Computed values

In2Al2N3Sb (Cm) by HSE06 -> volume 16.9 Å³ per atom
La3AsS2 (Immm) by revTPSS -> density of states within about 0.2 eV of the Fermi level 0.446 states/eV per atom
orthorhombic SrCuO$_2$, at 5 GPa by PET-MAD-S 1.6 (machine-learned potential) -> volume 13.5 Å³ per atom
Cs2 Se4 Tl1 V1 (I$\bar{4}$2m), -1.5% uniaxial strain along [110] by r2SCAN -> calculated smallest direct gap 1.875 eV
Ba3As2P4N8O6 (P-1) by TM -> volume 13.5 Å³ per atom
O2 S4 Sr1 Ta2 (C2) by r2SCAN -> density 5.456 g/cm³, mean distance to the nearest neighbour 2.246 Å, lattice constant a 5.744 Å, lattice constant b 10.55 Å, lattice constant c 6.129 Å, β of the conventional cell 91.88 °
As1 Ni1 Y1 (P6$_3$/mmc) by LDA -> density of states within about 0.2 eV of the Fermi level 0.426 states/eV per atom
Sc2Cd2C (R-3m) by PET-OMat-S (machine-learned potential) -> elastic constant C44 12.57 GPa, Poisson's ratio (Hill average) 0.324, longitudinal speed of sound in a polycrystal 4.059 km/s, transverse speed of sound in a polycrystal 2.069 km/s, elastic Debye temperature 256.3 K
C3 Si2 Ti1 (P3m1), at 10 GPa by r2SCAN (remark: doubtful: two programs disagree under PBEsol) -> lattice thermal conductivity along the c axis at 300 K 68.45 W/(m K)
Si4 Ta1 Zr5 (P4/m) by PBEsol (remark: without LO-TO splitting) -> highest zone-center phonon 426 cm⁻¹
NiAs-type ScTe by LDA (remark: doubtful) -> mean Fermi velocity 3.175 10⁵ m/s
La1 Sc1 Zn2 (Fm$\bar{3}$m) by r2SCAN (remark: doubtful: the average over energy may be far from the value at the Fermi level itself, and can even change the other way) -> density of states within about 0.2 eV of the Fermi level 1.115 states/eV per atom
BaSc2La (P4/mmm) by LDA (remark: doubtful) -> density of states within about 0.2 eV of the Fermi level 1.769 states/eV per atom, mean Fermi velocity 2.192 10⁵ m/s
Al1 Ga2 Pd2 (P$\bar{3}$m1) by HSE06 -> calculated band gap 0.00 eV
S2 Sn1 (Pna2$_1$) by DD-RSH-CAM -> calculated band gap 3.50 eV; vs measured: S2 Sn1 (berndtite, P-3m1): band gap = 2.1 eV
Ti2Ni3Al (P4/mmm) by PET-OMat-S (machine-learned potential) -> lowest optical phonon at the zone centre (negative if imaginary) 58.70 cm⁻¹
Mg1 N4 Ni1 Th2 (Pmm2), +3% shear strain between [001] and [100] by r2SCAN -> lowest optical phonon at the zone centre (negative if imaginary) 57.82 cm⁻¹
Al5 As1 N2 P2 (R3m) by HSE03 -> calculated band gap 0.00 eV
Hf1 O4 Zr1 (P2/c) by r2SCAN -> bulk modulus 194 GPa
Cd1 Pb6 S1 Te6 (R3m) by HSE06 -> calculated smallest direct gap 1.034 eV
Ba1 Sr1 Te2 (R$\bar{3}$m), -1.5% uniaxial strain along [11-20] by MACE-MPA-0 (machine-learned potential) -> volume 40.7 Å³ per atom
AgCuGa2Se4 (I-42m) by PET-MAD-S 1.6+D3(BJ) (machine-learned potential) -> lowest optical phonon at the zone centre (negative if imaginary) 48.66 cm⁻¹
Al2AsSb (C222) by revTPSS -> calculated smallest direct gap 1.172 eV
Al4 B1 N5 (R3m) by PBEsol -> formation energy -1.23 eV per atom
As8 B3 Ga5 (R3m) by PBEsol -> volume 19.1 Å³ per atom
C1 N2 Zn1 (I$\bar{4}$2d) by r2SCANh -> volume 13.0 Å³ per atom; vs measured: volume = 13.16 Å³/atom (293 K, diffraction)
MgAu6In (P-6m2) by r2SCAN -> resistivity from phonons at 300 K (in the basal plane) 12.51 μΩ cm, resistivity from phonons at 300 K (along c) 8.744 μΩ cm, electron-phonon coupling constant λ 0.468, electrons' mean free path at 300 K 10.67 nm
Cu2 Ge1 Mg1 Te4 (I$\bar{4}$2m) by HSE06 -> formation energy -0.40 eV per atom
Ag2 Cu1 Ru1 (P4mm) by r2SCAN -> Drude plasma energy (along c) 4.335 eV, resistivity times mean free path, ρλ (mean over directions) 7.443 10⁻¹⁶ Ω m², resistivity times mean free path, ρλ (in the basal plane) 5.988 10⁻¹⁶ Ω m², resistivity times mean free path, ρλ (along c) 14.47 10⁻¹⁶ Ω m², Poisson's ratio (Hill average) 0.372, longitudinal speed of sound in a polycrystal 4.440 km/s
MgGeO$_3$ ilmenite, +3% biaxial strain in the (10-10) plane, other dimensions held by ωB97X -> calculated smallest direct gap 10.59 eV; vs measured: unstrained MgGeO3 (Pbca): optical gap = 5.68 eV (polycrystal, 295 K, diffuse reflectance)
Al2 As3 In3 Sb2 (R3m) by PBEsol -> lowest optical phonon at the zone centre (negative if imaginary) 28.27 cm⁻¹
Ag1 Cs1 H4 N2 (Pm) by rMS-RPBEl -> calculated band gap 1.59 eV